Computed values

Task: estimate the SevenNet-l3i5 (machine-learned potential) result for silica in Fddd (+1.2% strain applied along the [001] axis).
Answer: energy difference ΔE with respect to the unstrained lattice 0.552 meV/atom and applied uniaxial stress (σ > 0 for tension) 1.097 GPa

When PbZr0.5Ti0.5O3 (alloy) is measured, the shear modulus is 30 GPa (ceramic, sample possibly porous).
Q: What does DFT-PBEsol give for Pb2ZrTiO6 in Cm?
A: The hole effective mass (harmonic mean over directions) is 0.521 m₀, the G_H is 31.81 GPa, the Hill-averaged Young's modulus is 87.54 GPa, the Poisson's ratio ν_H in the Hill approximation is 0.376 and the aggregate compressional wave velocity V_P is 4.489 km/s.

Task: estimate the DFT-PBEsol result for the potassium bismuth fluoride KBiF4 in R-3m.
Answer: E_f -2.57 eV atom⁻¹

Q: What does DFT-PBE give for Al2CGeMg in P3m1?
A: The cell volume per atom is 15.7 Å^3/atom.

Q: What does DFT-PBEsol give for the calcium titanium manganese oxide Ca2TiMnO6 in P4/mmm (remark: doubtful: the gap is so narrow that the bands may be crossed or inverted)?
A: The calculated band gap is 0.07 eV.

Task: estimate the DFT-PBEsol result for AlAs2Ga2P in P3m1 (+1.5% biaxial strain in (11-20), no Poisson relaxation) (remark: doubtful).
Answer: low-frequency dielectric constant 14.0

Task: estimate the DFT (LDA) result for GeMg3O4 in Cm.
Answer: cell volume per atom 10.5 Å^3/atom

Task: estimate the PET-MAD-S 1.6 (machine-learned potential) result for Tl3NbS2Se2 in Fmm2 (-1.2% biaxial strain in the (001) plane).
Answer: cell volume per atom 29.8 Å^3/atom

As measured, CsSnCl1.5Br1.5 (alloy, Pm-3m) has a band gap of 2.26 eV (diffuse reflectance).
Q: What does HSE06@PBE give for Br3Cl3Cs2Sn2 in P-4m2?
A: The calculated min. direct gap is 1.435 eV.

Task: estimate the PBE0 result for the silver hafnium molybdenum fluoride Ag2HfMoF12 in Cmmm (-2% strain applied along the [010] axis) (remark: doubtful: the step to a band edge, which was taken from another method's bands, may not hold here).
Answer: calculated band gap 1.38 eV

Q: What does DFT-PBE give for the mercury zinc sulfide HgZnS2 in R3m (+3% biaxial strain in (0001), no Poisson relaxation) (remark: without LO-TO splitting)?
A: The highest Γ-point phonon frequency is 287 cm-1.

Task: estimate the DFT-PBE result for zinc metastannate in Pnma.
Answer: ρ_calc 6.723 g/cm³, avg. NN distance r_NN 2.037 angstrom, lattice parameter a 5.381 angstrom, cell parameter along the b axis 7.933 angstrom, length of lattice vector c 5.371 angstrom and shortest interatomic distance involving Sn 2.057 angstrom

Experimentally, CsF (Fm-3m) has a shear modulus of 9.61 GPa (NaCl structure, polycrystal, 298 K, Voigt-Reuss-Hill average of single-crystal constants, from single-crystal elastic constants), a Young's modulus of 25.41 GPa (NaCl structure, polycrystal, 298 K, Voigt-Reuss-Hill average of single-crystal constants, from single-crystal elastic constants), a C11 of 50.8 GPa (300 K), a C12 of 13.8 GPa (NaCl structure) and a C44 of 7.03 GPa (NaCl structure).
Q: What does PW91 give for rock-salt CsF in Fm-3m?
A: The G_H is 11.45 GPa, the Hill-averaged Young's modulus is 29.81 GPa, the C11 is 45.26 GPa, the C12 is 14.92 GPa and the C44 is 9.47 GPa.

Q: What does DFT-PBEsol give for the gold titanium sulfide Au4TiS4 in I-42m?
A: The ρ_calc is 8.464 g/cm³, the avg. NN distance r_NN is 2.419 angstrom, the lattice parameter a is 5.829 angstrom, the length of lattice vector c is 11.13 angstrom and the average Au-site bond length (4 nearest neighbors) is 2.490 angstrom.

Q: What does DFT-HSE06 give for titanium dichloride in P-3m1 (at p = 1.5 GPa)?
A: The calculated band gap is 0.00 eV.

Task: estimate the DFT-PBE result for the tantalum niobium phosphide TaNb2P3 in Cmmm (remark: doubtful: it includes the strain energy of another functional's geometry).
Answer: E_f -0.58 eV atom⁻¹